Relaxed structures from a DFT study of interstitial Cr in As2Se3 (P21/c)

They can include metastable forms and reference structures, such as a clean host or a free molecule. Learned potentials proposed many of the starting structures, and made any amorphous part.

A periodic cell (As24CrSe36, charge -2, atomic moments summing to 2 μB), relaxed in r2SCAN+rVV10:
61
Lattice="0 9.9959 0 0.1042 0 12.0943 12.9675 0 0.0064" pbc="T T T"
As 7.839 6.481 0.1
As 3.721 6.826 0.059
Se 8.738 8.526 1.073
Se 0.07 8.807 1.132
Se 4.288 8.882 1.157
As 9.418 4.477 1.263
Se 6.334 2.077 1.425
Se 1.884 1.966 1.454
Se 2.212 5.911 1.786
Se 10.782 1.288 1.893
Se 6.26 5.861 1.869
Se 11.25 5.842 1.961
As 1.639 8.009 2.826
As 5.859 8.035 2.809
As 10.211 7.976 2.871
As 9.205 2.614 3.124
As 0.489 2.851 3.21
As 4.983 3.002 3.22
Se 4.332 0.893 4.208
Se 0.15 0.755 4.379
Se 8.848 6.864 4.539
Se 0.248 6.995 4.558
Se 4.474 7.041 4.551
Se 8.627 0.517 4.654
Se 6.664 3.702 4.808
Se 10.689 3.658 4.767
Se 2.119 3.796 4.767
As 11.435 1.682 5.904
As 2.804 1.792 5.897
As 7.133 1.678 6.083
As 10.188 8.194 6.134
As 5.907 8.242 6.168
As 1.62 8.273 6.167
Se 10.842 6.122 7.184
Se 2.255 6.187 7.198
Se 6.497 6.163 7.217
Se 12.898 3.04 7.339
Se 4.258 3.034 7.435
Se 8.546 3.037 7.604
Se 8.66 9.04 7.831
Se 4.377 9.117 7.818
Se 13.012 9.051 7.844
As 12.444 6.864 8.813
As 3.818 6.942 8.862
As 8.025 6.985 8.932
As 11.361 2.256 9.041
As 2.787 2.231 9.193
As 7.415 2.032 9.523
Se 10.865 4.316 10.102
Se 2.309 4.37 10.111
Se 6.541 4.162 10.329
Se 6.656 8.102 10.54
Se 11.077 7.918 10.574
Se 2.404 8.032 10.552
Se 4.299 1.29 10.849
Se 12.756 1.332 10.864
Se 8.956 1.388 11.196
As 0.613 3.277 12.015
As 4.971 3.296 11.954
Cr 10.83 2.765 12.052
As 12.624 6.8 12.061

A periodic cell (As24CrSe36, charge -4, atomic moments summing to 2.1 μB), relaxed in r2SCAN+rVV10 with forces of up to 0.13 eV/Å left:
61
Lattice="0 9.9959 0 0.1042 0 12.0943 12.9675 0 0.0064" pbc="T T T"
As 12.512 6.643 0.012
As 3.754 6.857 0.082
As 7.936 6.485 0.169
Se 0.045 8.725 1.113
As 9.472 4.413 1.197
Se 8.723 8.584 1.151
Se 4.31 8.93 1.169
Se 1.764 1.953 1.422
Se 6.337 2.06 1.409
Se 2.246 5.934 1.804
Se 10.812 1.268 1.924
Se 6.321 5.893 1.902
Se 11.317 5.717 1.953
As 1.613 8.03 2.82
As 5.888 8.085 2.816
As 10.178 8.182 2.996
As 9.2 2.613 3.08
As 0.367 2.757 3.187
As 4.996 3.008 3.191
Se 4.344 0.911 4.201
Se 0.113 0.686 4.425
Se 4.483 7.084 4.54
Se 8.834 6.896 4.57
Se 0.241 7.008 4.566
Se 8.605 0.497 4.666
Se 2.049 3.76 4.711
Se 6.687 3.734 4.761
Se 10.65 3.652 4.767
As 11.371 1.658 5.896
As 2.812 1.814 5.886
As 7.124 1.717 6.074
As 10.146 8.196 6.169
As 1.635 8.279 6.179
As 5.901 8.284 6.187
Se 10.84 6.111 7.189
Se 2.268 6.191 7.171
Se 6.461 6.174 7.225
Se 12.854 2.993 7.318
Se 4.29 3.106 7.338
Se 8.54 3.038 7.603
Se 4.351 9.188 7.756
Se 8.646 9.024 7.902
Se 13.013 9.024 7.876
As 12.433 6.826 8.838
As 3.84 6.879 8.87
As 11.338 2.168 9.03
As 7.983 6.957 8.96
As 2.82 2.513 9.182
As 7.393 1.998 9.517
Se 10.895 4.248 10.077
Se 2.637 4.666 10.126
Se 6.638 4.167 10.364
Se 11.047 7.804 10.612
Se 2.439 8.026 10.555
Se 6.617 8.061 10.562
Se 12.745 1.235 10.807
Se 4.271 1.381 10.801
Se 8.946 1.298 11.119
As 4.998 3.345 11.939
Cr 10.888 2.687 12.043
As 0.435 3.24 11.979

A periodic cell (As24CrSe36, charge -4, atomic moments summing to 3.2 μB), relaxed in r2SCAN+rVV10 with forces of up to 0.13 eV/Å left:
61
Lattice="0 9.9959 0 0.1042 0 12.0943 12.9675 0 0.0064" pbc="T T T"
As 3.835 6.903 0.076
As 8.09 6.254 0.254
Se 8.816 8.415 1.12
Se 0.107 8.838 1.135
Se 4.424 8.946 1.187
As 9.65 4.481 1.286
Se 6.309 2.084 1.412
Se 1.666 2.153 1.35
Se 2.276 6.016 1.798
Se 10.657 1.258 1.9
Se 11.599 5.687 1.944
Se 6.344 5.802 1.931
As 5.986 8.021 2.815
As 1.684 8.12 2.83
As 10.231 8.172 3.017
As 9.091 2.573 3.143
As 0.356 2.854 3.212
As 4.925 3.01 3.163
Se 4.283 0.906 4.18
Se 0.117 0.729 4.345
Se 4.517 7.085 4.527
Se 8.484 0.521 4.571
Se 8.888 6.885 4.578
Se 0.296 7.064 4.56
Se 10.574 3.607 4.812
Se 6.561 3.719 4.803
Se 2.031 3.788 4.752
As 11.375 1.612 5.872
As 2.786 1.816 5.897
As 7.01 1.689 6.059
As 10.186 8.183 6.194
As 1.673 8.295 6.202
As 5.945 8.265 6.168
Se 10.894 6.111 7.197
Se 2.351 6.229 7.197
Se 6.483 6.178 7.225
Se 12.82 2.916 7.336
Se 4.255 3.091 7.375
Se 8.46 2.971 7.58
Se 4.404 9.208 7.747
Se 0.07 9.013 7.898
Se 8.688 9.034 7.907
As 12.491 6.815 8.85
As 3.949 6.988 8.873
As 11.236 2.069 8.991
As 7.958 6.997 9.02
As 2.774 2.508 9.225
As 7.264 1.928 9.467
Se 10.766 4.167 10.001
Se 2.715 4.655 10.167
Se 6.601 4.12 10.317
Se 6.557 8.094 10.531
Se 2.523 8.092 10.561
Se 11.113 7.74 10.651
Se 12.663 1.266 10.81
Se 4.233 1.377 10.838
Se 8.814 1.229 11.081
As 0.199 3.352 11.926
As 4.949 3.385 11.913
Cr 10.721 2.638 11.967
As 12.823 6.743 12.099

A periodic cell (As24CrSe36, charge -1, atomic moments summing to 2.6 μB), relaxed in r2SCAN+rVV10 with forces of up to 0.17 eV/Å left:
61
Lattice="0 9.9959 0 0.1042 0 12.0943 12.9675 0 0.0064" pbc="T T T"
As 7.828 6.478 0.096
As 3.752 6.853 0.072
Se 8.737 8.516 1.065
Se 0.072 8.806 1.134
As 9.401 4.495 1.249
Se 4.312 8.899 1.179
Se 1.948 1.99 1.414
Se 6.345 2.091 1.454
Se 2.236 5.93 1.786
Se 10.778 1.329 1.859
Se 11.244 5.837 1.938
Se 6.251 5.864 1.87
As 1.652 8.02 2.825
As 5.881 8.037 2.823
As 10.216 7.964 2.849
As 9.213 2.643 3.126
As 0.527 2.906 3.19
As 4.998 3.037 3.253
Se 0.178 0.802 4.289
Se 4.34 0.937 4.258
Se 8.852 6.864 4.516
Se 0.255 7.012 4.56
Se 4.492 7.044 4.558
Se 8.644 0.535 4.66
Se 6.685 3.742 4.824
Se 10.727 3.675 4.753
Se 2.119 3.833 4.789
As 11.467 1.689 5.86
As 2.751 1.809 5.907
As 7.149 1.711 6.077
As 5.963 8.231 6.148
As 10.19 8.197 6.114
As 1.634 8.251 6.179
Se 10.83 6.13 7.175
Se 2.346 6.205 7.201
Se 6.512 6.164 7.226
Se 12.908 3.018 7.351
Se 4.15 3.045 7.546
Se 8.553 3.063 7.614
Se 4.447 9.146 7.828
Se 8.657 9.05 7.801
Se 13.024 9.033 7.852
As 12.427 6.866 8.806
As 3.896 7.044 8.876
As 8.043 7.005 8.933
As 11.333 2.224 9.009
As 2.769 2.011 9.243
As 7.366 2.05 9.483
Se 10.823 4.288 10.061
Se 2.069 4.111 10.242
Se 6.503 4.176 10.316
Se 6.667 8.117 10.541
Se 11.073 7.907 10.576
Se 2.431 8.066 10.561
Se 4.34 1.247 10.903
Se 12.694 1.28 10.869
Se 8.861 1.336 11.174
Cr 10.697 2.733 11.981
As 0.631 3.23 11.971
As 4.993 3.294 11.976
As 12.633 6.802 12.06

A periodic cell (As48CrSe72, atomic moments summing to 3.4 μB), relaxed in r2SCAN+rVV10 with forces of up to 0.10 eV/Å left:
121
Lattice="0.1042 9.9959 12.0943 -0.1042 9.9959 -12.0943 -12.9675 9.9959 -0.0064" pbc="T T T"
Se -2.519 12.001 -10.628
Se -6.507 15.908 -10.279
As -11.349 18.033 -9.254
As -3.94 12.994 -8.904
Se -4.504 10.877 -7.883
Se -0.184 10.893 -7.905
Se -12.761 17.018 -7.52
Se -8.458 17.019 -7.537
Se -2.359 13.797 -7.25
Se -6.652 13.784 -7.233
As -6.013 11.738 -6.169
As -1.693 11.752 -6.187
As -10.316 21.746 -6.195
As -7.066 18.25 -5.955
As -2.738 8.255 -5.926
As -11.35 18.243 -5.942
Se -2.106 6.205 -4.862
Se -10.692 16.188 -4.888
Se -6.423 16.196 -4.875
Se -2.086 16.19 -4.864
Se -8.941 12.974 -4.582
Se -4.611 12.981 -4.585
Se -0.303 13.004 -4.596
Se -8.934 22.972 -4.596
Se -4.245 9.106 -4.201
Se -12.855 19.084 -4.203
Se -8.56 19.105 -4.199
Se -4.25 19.1 -4.208
As -9.057 16.938 -3.285
As -4.847 6.989 -3.203
As -0.509 6.974 -3.221
As -4.833 16.979 -3.215
As -0.508 16.986 -3.195
As -6.008 11.974 -2.852
As -1.696 11.999 -2.882
As -10.422 21.983 -2.929
As -10.338 11.964 -2.848
As -6.029 21.948 -2.845
Se -10.923 14.09 -1.863
Se -6.603 14.092 -1.863
Se -2.314 4.109 -1.835
Se -2.257 14.1 -1.838
Se -10.91 24.155 -1.81
Se -6.257 7.991 -1.48
Se -1.873 8.01 -1.469
Se -10.626 17.773 -1.473
Se -6.247 17.973 -1.479
Se -1.915 17.99 -1.464
Se -8.871 21.107 -1.336
Se -0.121 1.211 -1.168
Se -8.753 11.188 -1.193
Se -4.417 11.199 -1.196
Se -0.073 11.233 -1.165
Se -4.459 21.185 -1.185
As -3.823 3.244 -0.111
As -8.11 13.241 -0.136
As -3.784 13.246 -0.126
As -12.433 13.254 -0.132
Cr -10.795 19.97 -0.085
As -12.421 23.342 -0.132
As -8.161 23.314 -0.083
As -4.884 6.721 0.109
As -0.483 6.772 0.108
As -9.134 16.666 0.146
As -4.849 16.744 0.118
As -0.501 16.76 0.128
As -9.161 26.719 0.122
Se -8.558 18.795 1.141
Se -8.541 8.826 1.199
Se -4.217 8.778 1.159
Se -12.764 18.815 1.236
Se -4.22 18.79 1.193
Se -12.844 28.803 1.202
Se -11.039 12.018 1.457
Se -6.701 12.028 1.455
Se -2.392 12.011 1.473
Se -6.773 21.994 1.466
Se -10.988 22.081 1.459
Se -6.379 15.897 1.834
Se -2.025 15.902 1.845
Se -10.669 25.886 1.84
Se -1.967 5.942 1.853
Se -10.649 15.849 1.874
As -2.661 8.035 2.844
As -6.961 8.066 2.83
As -2.621 18.015 2.845
As -11.179 17.945 2.921
As -6.934 18.004 2.869
As -12.455 13.011 3.188
As -8.117 13.013 3.19
As -3.8 13.017 3.204
As -8.136 22.999 3.203
As -12.521 23.032 3.264
Se -8.709 10.889 4.172
Se -4.389 10.902 4.201
Se -0.085 10.892 4.219
Se -8.749 20.884 4.213
Se -4.034 7.003 4.569
Se -12.663 16.99 4.587
Se -8.34 16.995 4.576
Se -4.027 17.011 4.578
Se -10.874 13.796 4.842
Se -6.539 13.798 4.855
Se -2.205 13.795 4.867
Se -10.915 23.793 4.889
As -5.908 11.751 5.924
As -10.253 21.737 5.935
As -1.6 11.743 5.952
As -2.634 8.24 6.168
As -11.275 18.244 6.192
As -6.964 18.253 6.18
Se -10.64 16.19 7.239
Se -6.31 16.197 7.227
Se -4.526 12.986 7.534
Se -0.201 12.988 7.537
Se -12.796 19.107 7.888
Se -8.48 19.099 7.893
As -9.066 16.982 8.908
As -1.609 11.989 9.273
Se -6.563 14.081 10.298
Se -10.47 17.985 10.627

A periodic cell (As48CrSe72, charge -4, atomic moments summing to 3.2 μB), relaxed in r2SCAN+rVV10:
121
Lattice="0.1042 9.9959 12.0943 -0.1042 9.9959 -12.0943 -12.9675 9.9959 -0.0064" pbc="T T T"
Se -12.797 18.826 -10.927
Se -2.542 11.884 -10.601
Se -6.445 15.83 -10.262
As -11.241 18.046 -9.245
As -3.933 12.867 -8.861
Se -13.005 20.858 -8.028
Se -4.542 10.796 -7.792
Se -8.434 16.995 -7.567
Se -4.113 16.874 -7.537
Se -12.705 17.085 -7.534
Se -2.286 13.695 -7.301
Se -6.7 13.793 -7.219
As -1.544 11.662 -6.277
As -10.197 21.713 -6.241
As -6.038 11.784 -6.077
As -7.046 18.241 -5.956
As -2.717 8.237 -5.886
As -11.286 18.256 -5.894
Se -2.02 6.158 -4.905
Se -2.137 16.127 -4.854
Se -10.636 16.206 -4.861
Se -6.469 16.21 -4.853
Se -0.13 12.908 -4.781
Se -4.573 13.045 -4.596
Se -8.926 13.056 -4.58
Se -8.616 19.185 -4.329
Se -12.841 19.077 -4.183
Se -4.239 19.055 -4.232
Se -4.218 9.045 -4.143
As -4.869 6.904 -3.241
As -0.455 6.939 -3.229
As -0.499 16.861 -3.238
As -9.02 17.093 -3.202
As -1.744 12.137 -3.079
As -5.011 17.07 -3.053
As -10.276 11.999 -2.864
As -10.309 22.405 -2.874
As -5.767 12.012 -2.705
As -6.099 21.886 -2.73
Se -2.174 14.237 -2.074
Se -10.468 24.571 -1.973
Se -10.929 14.1 -1.861
Se -6.579 14.16 -1.853
Se -2.364 4.03 -1.734
Se -6.44 18.229 -1.607
Se -6.248 7.894 -1.49
Se -1.909 7.899 -1.507
Se -10.529 18.015 -1.498
Se -1.85 17.836 -1.421
Se -0.08 1.164 -1.171
Se -8.697 11.23 -1.21
Se -0.361 11.298 -1.233
Se -8.888 21.3 -1.202
Se -4.227 11.351 -1.07
Se -4.541 21.069 -1.065
As -8.033 13.29 -0.153
Cr -2.288 12.708 -0.111
As -12.392 13.211 -0.134
As -8.209 23.299 -0.095
As -3.878 3.145 -0.04
As -0.202 16.76 0.025
As -12.785 23.331 -0.039
As -4.841 6.658 0.09
As -0.518 6.672 0.092
As -9.082 16.82 0.079
As -9.089 26.74 0.102
As -4.79 16.201 0.267
Se -4.152 8.725 1.123
Se -4.176 18.403 1.124
Se -12.876 18.736 1.125
Se -8.424 8.809 1.151
Se -8.511 18.858 1.185
As -3.225 14.546 1.33
Se -10.915 12.031 1.408
Se -6.55 12.062 1.38
Se -11.382 22.004 1.512
Se -6.845 21.988 1.522
Se -2.026 5.804 1.803
Se -10.613 15.92 1.791
Se -10.594 25.908 1.844
Se -2.291 11.311 1.925
Se -6.545 15.774 1.952
Se -1.372 15.846 1.996
As -2.614 7.92 2.826
As -6.874 7.971 2.821
As -11.272 18.009 2.8
As -6.927 17.994 2.818
As -2.677 18.304 2.943
As -12.325 13.008 3.139
As -3.835 12.605 3.213
As -7.957 12.977 3.162
As -8.216 23.008 3.247
As -12.752 22.786 3.321
Se -8.581 10.848 4.131
Se -8.811 20.908 4.255
Se -12.63 16.963 4.532
Se -4.382 10.543 4.553
Se -0.06 10.729 4.559
Se -8.394 17.062 4.56
Se -3.966 17.056 4.567
Se -6.343 13.677 4.822
Se -10.724 13.767 4.773
Se -2.4 13.661 4.93
Se -11.07 23.781 4.863
As -5.914 11.626 6.038
As -10.308 21.806 5.973
As -1.727 11.676 6.086
As -2.639 8.179 6.154
As -11.242 18.24 6.151
As -7.014 18.298 6.169
Se -10.694 16.158 7.199
Se -6.335 16.198 7.164
Se -8.698 13.004 7.382
Se -4.561 12.904 7.647
Se -0.302 12.985 7.621
Se -8.53 19.095 7.83
Se -12.805 19.029 7.864
As -9.072 16.792 8.863
As -1.637 11.935 9.344
Se -6.477 14.056 10.328
Se -10.357 17.982 10.585

A periodic cell (As48CrSe72, charge +2, atomic moments summing to 3.3 μB), relaxed in r2SCAN+rVV10:
121
Lattice="0.1042 9.9959 12.0943 -0.1042 9.9959 -12.0943 -12.9675 9.9959 -0.0064" pbc="T T T"
Se -2.499 12.027 -10.639
Se -6.447 15.906 -10.244
As -11.355 18.025 -9.257
As -3.917 13.028 -8.922
Se -4.498 10.91 -7.921
Se -0.181 10.906 -7.935
Se -12.74 17.021 -7.506
Se -8.45 17.032 -7.54
Se -6.656 13.803 -7.242
Se -2.354 13.812 -7.249
As -1.701 11.745 -6.228
As -5.997 11.752 -6.19
As -10.351 21.739 -6.247
As -7.052 18.275 -5.966
As -2.726 8.253 -5.916
As -11.324 18.257 -5.938
Se -2.064 6.204 -4.864
Se -10.616 16.217 -4.869
Se -2.069 16.182 -4.876
Se -6.542 16.22 -4.825
Se -8.948 12.981 -4.606
Se -4.604 13 -4.599
Se -0.318 12.996 -4.614
Se -8.967 22.983 -4.624
Se -4.228 9.094 -4.187
Se -12.843 19.092 -4.219
Se -4.271 19.063 -4.207
Se -8.548 19.189 -4.241
As -8.995 17.035 -3.284
As -4.809 6.976 -3.186
As -0.483 6.985 -3.216
As -4.863 16.957 -3.2
As -0.51 16.962 -3.189
As -10.474 22.045 -2.988
As -10.337 11.977 -2.858
As -6.013 11.99 -2.872
As -1.738 11.986 -2.919
As -5.968 21.912 -2.872
Se -2.28 4.096 -1.865
Se -10.927 14.098 -1.871
Se -6.588 14.105 -1.864
Se -2.245 14.083 -1.858
Se -10.972 24.136 -1.905
Se -6.227 7.975 -1.468
Se -1.852 8.026 -1.465
Se -6.217 17.995 -1.463
Se -1.926 17.964 -1.468
Se -10.606 17.888 -1.428
Se -8.885 21.128 -1.307
Se -0.119 1.202 -1.168
Se -8.751 11.203 -1.198
Se -4.437 11.203 -1.203
Se -0.134 11.209 -1.169
Se -4.423 21.187 -1.174
As -12.491 23.314 -0.195
As -3.784 3.261 -0.141
As -8.11 13.249 -0.147
As -3.796 13.249 -0.146
As -12.435 13.257 -0.145
As -8.177 23.18 -0.125
Cr -10.8 20.001 -0.008
As -4.837 6.746 0.127
As -0.44 6.825 0.114
As -4.828 16.754 0.14
As -0.516 16.753 0.136
As -9.157 26.739 0.126
As -9.108 16.689 0.171
Se -8.502 8.805 1.154
Se -4.198 8.811 1.163
Se -8.49 18.793 1.158
Se -4.188 18.8 1.195
Se -12.84 28.795 1.18
Se -12.71 18.872 1.293
Se -11.037 12.027 1.45
Se -6.766 21.975 1.45
Se -10.984 22.121 1.406
Se -6.704 12.037 1.458
Se -2.404 12.01 1.454
Se -6.379 15.918 1.848
Se -1.906 6.006 1.855
Se -10.624 15.864 1.885
Se -2.037 15.898 1.854
Se -10.663 25.899 1.852
As -6.934 8.04 2.823
As -2.655 8.082 2.861
As -6.889 18.015 2.907
As -2.61 18.013 2.862
As -11.119 17.953 2.972
As -12.464 13.028 3.161
As -8.117 13.038 3.181
As -3.765 13.041 3.192
As -8.131 23.018 3.203
As -12.583 22.966 3.262
Se -0.071 10.819 4.227
Se -8.707 10.912 4.157
Se -4.36 10.933 4.194
Se -8.738 20.907 4.198
Se -4.016 7.018 4.569
Se -12.626 17.012 4.609
Se -8.307 17.003 4.602
Se -4.018 17.003 4.59
Se -10.904 13.807 4.844
Se -2.094 13.781 4.82
Se -10.962 23.782 4.849
Se -6.558 13.815 4.869
As -5.899 11.761 5.897
As -10.257 21.741 5.918
As -1.572 11.726 5.952
As -2.623 8.238 6.187
As -11.244 18.258 6.231
As -6.925 18.253 6.216
Se -10.587 16.194 7.234
Se -6.27 16.188 7.237
Se -4.506 12.982 7.514
Se -0.171 12.967 7.525
Se -12.785 19.087 7.921
Se -8.443 19.091 7.925
As -9.025 16.97 8.916
As -1.584 11.963 9.256
Se -6.612 13.995 10.224
Se -10.451 17.972 10.627

A periodic cell (As48CrSe72, charge -2, atomic moments summing to 3.3 μB), relaxed in r2SCAN+rVV10:
121
Lattice="0.1042 9.9959 12.0943 -0.1042 9.9959 -12.0943 -12.9675 9.9959 -0.0064" pbc="T T T"
Se -12.783 18.887 -10.92
Se -2.53 11.928 -10.598
Se -6.464 15.848 -10.289
As -11.234 18.032 -9.233
As -3.904 12.955 -8.866
Se -13.028 20.896 -7.998
Se -4.515 10.863 -7.836
Se -8.431 16.969 -7.569
Se -12.684 17.059 -7.528
Se -2.282 13.751 -7.265
Se -6.671 13.788 -7.18
As -1.555 11.709 -6.244
As -10.295 21.732 -6.217
As -5.994 11.762 -6.09
As -7.053 18.227 -5.951
As -2.666 8.222 -5.905
As -11.278 18.249 -5.878
Se -1.992 6.155 -4.899
Se -2.171 16.176 -4.872
Se -10.64 16.202 -4.842
Se -6.466 16.212 -4.83
Se -0.139 12.966 -4.73
Se -8.907 13.018 -4.551
Se -4.561 13.037 -4.58
Se -8.949 22.973 -4.571
Se -8.632 19.167 -4.326
Se -4.187 9.054 -4.202
Se -12.857 19.083 -4.196
Se -4.286 19.096 -4.239
As -0.538 16.886 -3.261
As -4.812 6.934 -3.225
As -0.449 6.96 -3.205
As -9.042 17.089 -3.176
As -5.015 17.109 -3.052
As -1.771 12.215 -3.04
As -10.302 12.001 -2.843
As -10.384 22.031 -2.831
As -5.769 11.99 -2.694
As -6.087 21.895 -2.75
Se -2.23 14.321 -2.068
Se -10.932 14.111 -1.855
Se -10.936 24.155 -1.867
Se -2.348 4.064 -1.764
Se -6.563 14.139 -1.817
Se -6.441 18.27 -1.593
Se -6.214 7.932 -1.505
Se -1.899 7.955 -1.501
Se -1.855 17.947 -1.474
Se -10.548 18.039 -1.486
Se -0.117 1.193 -1.163
Se -8.745 11.216 -1.179
Se -0.395 11.356 -1.158
Se -4.228 11.334 -1.073
Se -4.534 21.109 -1.067
Se -8.849 21.204 -1.143
As -3.85 3.184 -0.058
Cr -2.39 12.817 -0.094
As -12.413 13.241 -0.135
As -8.051 13.274 -0.142
As -8.184 23.239 -0.073
As -12.553 23.339 -0.068
As -0.262 16.89 -0.004
As -4.826 6.697 0.099
As -0.52 6.72 0.11
As -9.12 16.828 0.105
As -9.108 26.748 0.096
As -4.911 16.263 0.227
Se -8.436 8.801 1.143
Se -4.16 8.768 1.122
Se -4.154 18.401 1.071
Se -12.869 18.777 1.146
Se -8.55 18.862 1.221
Se -10.952 12.047 1.421
Se -6.593 12.051 1.421
As -3.373 14.62 1.371
Se -11.224 21.982 1.518
Se -6.796 21.996 1.53
Se -2.034 5.857 1.817
Se -10.659 15.924 1.808
Se -10.624 25.905 1.827
Se -2.275 11.398 1.925
Se -6.618 15.787 1.942
Se -1.54 15.991 2
As -6.886 7.973 2.825
As -2.636 7.971 2.834
As -11.289 18.016 2.824
As -6.968 17.988 2.836
As -2.616 18.089 2.871
As -12.356 13.041 3.146
As -3.853 12.619 3.238
As -8.012 12.968 3.186
As -12.62 22.874 3.305
As -8.17 23.014 3.267
Se -8.635 10.858 4.192
Se -8.783 20.911 4.263
Se 0.005 10.804 4.48
Se -4.028 6.912 4.551
Se -4.418 10.57 4.552
Se -12.663 16.974 4.56
Se -8.382 17.049 4.598
Se -3.943 16.993 4.556
Se -10.772 13.799 4.809
Se -6.424 13.697 4.86
Se -2.385 13.687 4.912
Se -10.996 23.801 4.899
As -1.663 11.715 6.042
As -10.276 21.797 5.987
As -2.682 8.231 6.148
As -5.946 11.652 6.051
As -11.287 18.24 6.155
As -6.943 18.249 6.169
Se -10.619 16.181 7.203
Se -6.266 16.176 7.173
Se -4.567 12.936 7.641
Se -0.267 13.006 7.607
Se -12.817 19.048 7.856
Se -8.434 19.069 7.901
As -9.038 16.932 8.863
As -1.639 11.963 9.317
Se -6.532 14.048 10.32
Se -10.404 17.995 10.592

A periodic cell (As48CrSe72, charge -3, atomic moments summing to 2.6 μB), relaxed in r2SCAN+rVV10:
121
Lattice="0.1042 9.9959 12.0943 -0.1042 9.9959 -12.0943 -12.9675 9.9959 -0.0064" pbc="T T T"
Se -12.773 18.879 -10.904
Se -2.52 11.905 -10.589
Se -6.441 15.854 -10.284
As -11.213 18.031 -9.228
As -3.903 12.937 -8.87
Se -13.012 20.887 -7.998
Se -4.516 10.858 -7.818
Se -8.409 16.983 -7.566
Se -12.672 17.066 -7.521
Se -2.277 13.75 -7.281
Se -6.656 13.801 -7.195
As -1.543 11.715 -6.254
As -10.193 21.729 -6.234
As -5.995 11.781 -6.078
As -2.677 8.228 -5.909
As -7.026 18.236 -5.95
As -11.271 18.265 -5.885
Se -1.988 6.162 -4.912
Se -10.614 16.216 -4.862
Se -2.102 16.157 -4.867
Se -0.117 12.968 -4.76
Se -6.434 16.216 -4.841
Se -8.883 13.06 -4.557
Se -4.543 13.056 -4.579
Se -8.596 19.182 -4.324
Se -4.197 9.053 -4.204
Se -12.846 19.091 -4.2
Se -4.233 19.076 -4.242
As -4.854 6.925 -3.254
As -0.454 16.892 -3.268
As -0.446 6.962 -3.219
As -9.024 17.097 -3.196
As -4.976 17.095 -3.06
As -1.719 12.223 -3.043
As -10.259 12.009 -2.858
As -10.3 22.417 -2.878
As -5.697 12.015 -2.662
As -6.073 21.893 -2.733
Se -2.145 14.316 -2.023
Se -10.497 24.596 -1.993
Se -10.898 14.111 -1.852
Se -6.553 14.155 -1.833
Se -2.341 4.057 -1.735
Se -6.393 18.259 -1.597
Se -6.233 7.926 -1.51
Se -1.9 7.941 -1.516
Se -1.79 17.954 -1.481
Se -10.526 18.051 -1.512
Se -0.084 1.189 -1.153
Se -8.705 11.213 -1.196
Se -0.363 11.367 -1.181
Se -8.892 21.323 -1.195
Se -4.513 21.089 -1.061
Se -4.156 11.411 -1.01
As -8.032 13.273 -0.154
As -12.38 13.237 -0.132
As -8.164 23.3 -0.088
As -3.848 3.163 -0.042
Cr -2.243 12.801 -0.045
As -0.202 16.884 -0.012
As -12.671 23.36 -0.004
As -4.825 6.696 0.083
As -0.507 6.712 0.089
As -9.099 16.837 0.074
As -9.099 26.736 0.106
As -4.877 16.23 0.222
Se -4.138 8.761 1.114
Se -4.117 18.37 1.055
Se -12.857 18.775 1.112
Se -8.439 8.808 1.155
Se -8.51 18.877 1.168
Se -10.917 12.04 1.419
Se -6.546 12.068 1.39
As -3.333 14.578 1.38
Se -11.322 21.999 1.55
Se -6.804 21.999 1.519
Se -2.016 5.841 1.796
Se -10.633 15.938 1.778
Se -10.618 25.9 1.842
Se -2.243 11.341 1.95
Se -6.598 15.786 1.931
Se -1.507 15.964 2.001
As -6.874 7.983 2.817
As -2.606 7.956 2.82
As -11.269 18.03 2.795
As -6.959 17.995 2.816
As -2.591 18.056 2.863
As -12.323 13.027 3.144
As -3.831 12.571 3.241
As -7.956 12.973 3.165
As -12.681 22.815 3.348
As -8.165 23.023 3.254
Se -8.579 10.853 4.145
Se -8.757 20.924 4.262
Se -3.993 6.902 4.55
Se -12.62 16.983 4.53
Se -4.379 10.534 4.567
Se -0.021 10.761 4.575
Se -3.943 16.992 4.553
Se -8.393 17.058 4.554
Se -6.345 13.679 4.826
Se -10.727 13.781 4.783
Se -2.41 13.663 4.937
Se -11.013 23.786 4.897
As -5.912 11.636 6.048
As -10.246 21.805 5.994
As -2.625 8.203 6.148
As -1.69 11.698 6.095
As -11.213 18.268 6.131
As -7.017 18.311 6.172
Se -6.306 16.205 7.145
Se -10.684 16.173 7.174
Se -8.676 13.007 7.387
Se -4.547 12.918 7.647
Se -0.278 13.013 7.629
Se -12.769 19.057 7.841
Se -8.53 19.092 7.825
As -9.088 16.75 8.872
As -1.625 11.96 9.345
Se -6.446 14.06 10.327
Se -10.38 17.965 10.587
